crystal; symmetry; case; theory; result; measured
zinc-blende GaSb; F-43m; at 3 GPa; GGA-PBEsol; "lattice constant a 6.008 Å; density 5.864 g/cm³; mean distance to the nearest neighbour 2.602 Å; shortest distance from Sb to its first shell of neighbours 2.602 Å; longest distance from Sb to its first shell of neighbours 2.602 Å; change in volume -5.001 %"; "GaSb (F-43m) at ambient pressure: density = 5.619 g/cm³ (single crystal, 293 K); GaSb (cubic, F-43m) at ambient pressure: a = 6.09 Å (single crystal)"
Ni₂In₃; No. 164; -; r2SCAN meta-GGA; "lattice constant a 4.380 Å; lattice constant c 5.296 Å; density 8.717 g/cm³; mean distance to the nearest neighbour 2.623 Å"; a = 4.387, c = 5.295 Å (δ', D5_13)
L12 CoPd₃; -; -; r2SCAN meta-GGA; "lattice constant a 3.848 Å; density 11.03 g/cm³; mean distance to the nearest neighbour 2.721 Å; mean distance from Pd to its 12 nearest neighbours 2.721 Å"; -
Ti₂Sn; No. 194; biaxially strained by +1.5% in the (0001) plane; r2SCAN meta-GGA; "lattice constant a 4.801 Å; lattice constant c 5.593 Å; density 6.380 g/cm³; mean distance to the nearest neighbour 2.780 Å; shortest distance from Ti to its first shell of neighbours 2.772 Å; longest distance from Ti to its first shell of neighbours 3.104 Å"; unstrained Ti2Sn (Ni2In type, P63/mmc): a = 4.653, c = 5.7 Å
Pb2Cd2S3Te; Cm; +0.8% uniaxial strain along [010]; HSE06 hybrid DFT; "lattice constant a 13.57 Å; lattice constant b 4.070 Å; lattice constant c 7.672 Å; density 6.800 g/cm³; mean distance to the nearest neighbour 2.723 Å; shortest distance from Te to its first shell of neighbours 2.885 Å"; -
La₂O₂Te; No. 139; -; r2SCAN meta-GGA; "lattice constant a 4.128 Å; lattice constant c 13.15 Å; density 6.486 g/cm³; mean distance to the nearest neighbour 2.626 Å; mean distance from Te to its 22 nearest neighbours 3.875 Å"; a = 4.123, c = 13.096 Å (diffraction)
GaAl₂B₂N₅; No. 160; biaxially strained by -1.5% in the (0001) plane; GGA-PBEsol; "lattice constant a 2.873 Å; lattice constant c 36.06 Å; density 4.160 g/cm³; mean distance to the nearest neighbour 1.682 Å; shortest distance from N to its first shell of neighbours 1.503 Å; longest distance from N to its first shell of neighbours 1.929 Å"; -
LaYRu₂Co₂B₄; No. 21; -; r2SCAN meta-GGA; "lattice constant a 5.331 Å; lattice constant b 9.785 Å; lattice constant c 5.335 Å; density 7.053 g/cm³; mean distance to the nearest neighbour 2.255 Å; shortest distance from Co to its first shell of neighbours 2.047 Å"; -
ZrRhAg₂; No. 139; -; r2SCAN meta-GGA; "lattice constant a 3.841 Å; lattice constant c 9.199 Å; density 10.03 g/cm³; mean distance to the nearest neighbour 2.716 Å"; -
CsCl-type RuSi; -; under uniaxial strain of -3.6% in the [111] direction; r2SCAN meta-GGA; "lattice constant a 2.906 Å; density 8.753 g/cm³; mean distance to the nearest neighbour 2.432 Å; shortest distance from Si to its first shell of neighbours 2.432 Å; longest distance from Si to its first shell of neighbours 2.544 Å; mean transverse strain 1.403 %"; "unstrained RuSi (CsCl type, Pm-3m): a = 2.909 Å; unstrained RuSi (β, B2, Pm-3m): density = 8.5 g/cm³"
In2AlP2As; P3m1; -3% biaxial strain in the (0001) plane; r2SCAN meta-GGA; "lattice constant a 3.998 Å; lattice constant c 10.26 Å; density 4.601 g/cm³; mean distance to the nearest neighbour 2.442 Å; shortest distance from In to its first shell of neighbours 2.500 Å; longest distance from In to its first shell of neighbours 2.633 Å"; -
RbKLi2S2; P4mm; -; r2SCAN meta-GGA; "lattice constant a 4.357 Å; lattice constant c 7.145 Å; density 2.480 g/cm³; mean distance to the nearest neighbour 2.769 Å"; -
AcHgO₆I; No. 149; biaxially strained by -1.5% in the (0001) plane; r2SCAN meta-GGA; "lattice constant a 5.559 Å; lattice constant c 5.220 Å; density 7.731 g/cm³; mean distance to the nearest neighbour 2.004 Å; shortest distance from Hg to its first shell of neighbours 2.326 Å; longest distance from Hg to its first shell of neighbours 2.326 Å"; -
tetragonal ZrO₂; -; under uniaxial strain of +2% in the [001] direction; r2SCAN meta-GGA; "lattice constant a 3.594 Å; lattice constant c 5.332 Å; density 5.941 g/cm³; mean distance to the nearest neighbour 2.066 Å; shortest distance from O to its first shell of neighbours 2.066 Å; longest distance from O to its first shell of neighbours 2.066 Å"; unstrained ZrO2 (tetragonal, P42/nmc): a = 5.11 Å (face-centred fluorite-type cell), density = 6.1 g/cm³
Zr₃S₅Te; No. 156; under uniaxial strain of +1.5% in the [112̄0] direction; r²SCAN+D3(BJ); "lattice constant a 3.721 Å; lattice constant c 18.03 Å; density 4.277 g/cm³; mean distance to the nearest neighbour 2.596 Å; shortest distance from Te to its first shell of neighbours 2.891 Å; longest distance from Te to its first shell of neighbours 2.907 Å"; -
HfAu₂CuZn₂; No. 12; -; r2SCAN meta-GGA; "lattice constant a 7.576 Å; lattice constant b 4.389 Å; lattice constant c 5.836 Å; density 13.12 g/cm³; mean distance to the nearest neighbour 2.650 Å; mean distance from Hf to its 14 nearest neighbours 2.981 Å"; -
thortveitite-type Cd₂V₂O₇; -; -; r2SCAN meta-GGA; "lattice constant a 7.056 Å; lattice constant b 9.064 Å; lattice constant c 5.006 Å; density 4.669 g/cm³; mean distance to the nearest neighbour 1.808 Å; β of the conventional cell 102.9 °"; a = 7.088, b = 9.091, c = 4.963 Å (on the paper's own axes)
HfAuAl; F-43m; -; r2SCAN meta-GGA; "lattice constant a 6.237 Å; density 11.02 g/cm³; mean distance to the nearest neighbour 2.701 Å; shortest distance from Al to its first shell of neighbours 2.701 Å; longest distance from Al to its first shell of neighbours 2.701 Å"; -
Pt3TeSSe4; P3m1; +1% biaxial strain in the (0001) plane; r²SCAN+D3(BJ); "lattice constant a 3.791 Å; lattice constant c 15.26 Å; density 9.271 g/cm³; mean distance to the nearest neighbour 2.528 Å; shortest distance from S to its first shell of neighbours 2.486 Å; longest distance from S to its first shell of neighbours 2.486 Å"; -
Sr₃Bi₂; No. 164; -; GGA-PBEsol; "lattice constant a 5.624 Å; lattice constant c 7.154 Å; density 5.769 g/cm³; mean distance to the nearest neighbour 3.382 Å"; -
Cd₄Hg₂S₄TeSe; No. 1; biaxially strained by +1.5% in the (001) plane; r2SCAN meta-GGA; "lattice constant a 7.503 Å; lattice constant b 7.505 Å; lattice constant c 7.354 Å; density 5.853 g/cm³; mean distance to the nearest neighbour 2.591 Å; shortest distance from Cd to its first shell of neighbours 2.547 Å"; -
BaSr₂Tl₃S₃Cl₃; No. 8; -; r2SCAN meta-GGA; "lattice constant a 7.546 Å; lattice constant b 13.07 Å; lattice constant c 8.263 Å; density 4.828 g/cm³; mean distance to the nearest neighbour 2.989 Å; β of the conventional cell 107.7 °"; -
Lu2Si2O7; C2/m; at 4 GPa; r2SCAN meta-GGA; "lattice constant a 6.725 Å; lattice constant b 8.723 Å; lattice constant c 4.687 Å; density 6.394 g/cm³; mean distance to the nearest neighbour 1.721 Å; shortest distance from O to its first shell of neighbours 1.613 Å"; "Lu2Si2O7 (C2/m): a = 6.762, b = 8.835, c = 4.711 Å (293 K, X-ray diffraction, on the paper's own axes); Lu2Si2O7 (thortveitite type, monoclinic, C2/m) at ambient pressure: density = 6.23 g/cm³"
SnZrCl₆; No. 148; -; GGA-PBEsol; "lattice constant a 6.496 Å; lattice constant c 17.94 Å; density 3.212 g/cm³; mean distance to the nearest neighbour 2.507 Å; mean distance from Cl to its nearest neighbour 2.463 Å"; -